PET-OMat-S (machine-learned potential) predicts that MnP-type FeP in Pnma (remark: not the ground state) has a volume of 11 Å³/atom. Experiment gives it a volume of 11.80 Å³/atom (diffraction).
PBE gives CCOC(100) in I4/mmm (9.6 Å film) a work function of 4.5 eV.
PBE+D3(BJ) gives Sb on the Sn site (SbSn) (site 2 of 4) in ordered SnS1.25Se0.75 in P3m1 (1 in 12) a substitution energy of 0.9 eV.
LDA gives a neutral Mg vacancy (site 2 of 2) in Mg2SnSiN4 in I-4 (32-atom cell) a net spin moment of the cell of 2 μB and a largest spin moment on one atom of 0.523 μB.
LDA predicts that AuSn2(111) in Fm-3m (7.7 Å film) has a mean distance to the nearest neighbour of 2.825 Å, a distance between the film's outermost nuclei of 5.690 Å and a shortest distance between two atoms of 2.774 Å.
PBE gives As on the Ge site (AsGe) in L12 Fe3Ge (25% As) a density of states within about 0.4 eV of the Fermi level of 0.954 states/eV per atom, a spin polarisation near the Fermi level of -41.33 %, a net spin moment of the cell of 24.78 μB and a largest spin moment on one atom of 2.100 μB.
MACE-MPA-0 (machine-learned potential) gives antifluorite disodium telluride an energy of formation of -1.0 eV/atom. In experiments on it, the formation enthalpy is -349.4 kJ/mol (298 K).
PBE predicts that Hg6S5I in P1 (close pair) has a shortest distance between the two I atoms of 5.439 Å.
WC gives wurtzite magnesium telluride(10-10) (4.0 Å film) (remark: doubtful: it includes the strain energy of another functional's geometry) a surface energy of 0.3 J/m2.
PET-OMat-S (machine-learned potential) predicts that YInP2(11-20) in R-3m (4.0 Å film) has a surface energy of 0.6 J/m2.
PBEsol gives TaRu2Al(110) in P4/mmm (6.5 Å film) a density of states within about 0.2 eV of the Fermi level of 0.753 states/eV per atom.
PBE+D3(BJ) gives WMoSe3Te in P3m1 a lattice constant a of 3.328 Å and a lattice constant c of 25.93 Å.
PBEsol predicts that A-type lutetium sesquioxide(0001) in P-3m1 (11.4 Å film) has a surface energy of 0.9 J/m2.
PBE predicts that P on the O site (PO) (3-fold site) in InGaO3 in P63/mmc (1 in 18) has a lattice constant a of 3.440 Å, a lattice constant c of 12.26 Å, a mean distance from the doped site to its 3 nearest neighbours of 2.229 Å and a change in volume per atom of 4.585 %.
WC gives boron nitride(110) in F-43m (7.6 Å film) a calculated smallest direct gap of 2.994 eV. Measurements on BN (hexagonal (layered), P63/mmc) find a smallest direct gap of 6.42 eV (film, 300 K, photocurrent excitation spectroscopy).
rev-vdW-DF2 gives CoBi2Se4 in R-3m a net moment of 0.1 μB/atom.
r2SCAN gives the (11-20) surface of RuPdSi4 in R-3m (8.1 Å film) a work function of 4.7 eV.
MS2 gives Al on the Si site (AlSi) (site 1 of 4) in Co2PtNiSi4 in Pm (12.5% Al) a density of states within about 0.4 eV of the Fermi level of 0.250 states/eV per atom.
MACE-MPA-0 (machine-learned potential) predicts that a neutral Na vacancy (VNa) in NaAlSi in Cmme (under -1% of biaxial strain in the (110) plane, 24-atom cell, from the pure elements) (remark: doubtful) has a defect formation energy of 1.0 eV.
r2SCAN predicts that tetragonal barium dioxide(001) (13.7 Å film) has an ionization energy of 4.6 eV.
SevenNet-0 (machine-learned potential) predicts that BaSrHfSnO6 in P2/m has a volume of 14 Å³/atom.
WC gives Li4TaBiNb2O12 in R3 a calculated band gap of 2.0 eV.
r2SCAN+D3(BJ) gives InGaSeTe in Cm a hole mass (harmonic mean over directions) of 0.257 m_e.
PBE+D3(BJ) gives Janus PtSSe in P3m1 a volume of 18 Å³/atom.
SevenNet-0 (machine-learned potential) predicts that S on the O site (SO) (next to 1 Hf, 1 Ti and 1 Zr) in Hf2ZrTiO8 in C222 (1 in 32) has a substitution energy of 3.9 eV.
PBE+D3(BJ) predicts that a sheet of Al2In3GaSe6 has a calculated band gap of 1.9 eV.
r2SCAN+D3(BJ) gives dicopper sulfate in Fddd a volume of 12 Å³/atom.
rev-vdW-DF2 gives the (11-20) surface of CuTiO2 in R-3m (8.7 Å film) (remark: doubtful: it includes the strain energy of another functional's geometry) a surface energy of 1.3 J/m2.
PET-MAD-S 1.6 (machine-learned potential) gives Sn2GeSeTe2(11-20) in P3m1 (6.4 Å film) a surface energy of 0.4 J/m2.
r2SCAN gives a neutral Mo vacancy (VMo) in double perovskite Ba2ZnMoO6 (40-atom cell) a mean outward shift of the defect site's first shell of neighbours of 0.272 Å and a largest shift of a host atom of 0.272 Å.
PBE predicts that φ-AgIn2(101) (8.9 Å film) has a surface energy of 0.4 J/m2.
PBEsol predicts that the (100) surface of CaAg in Cmcm (4.1 Å film) has a calculated band gap of 0.0 eV.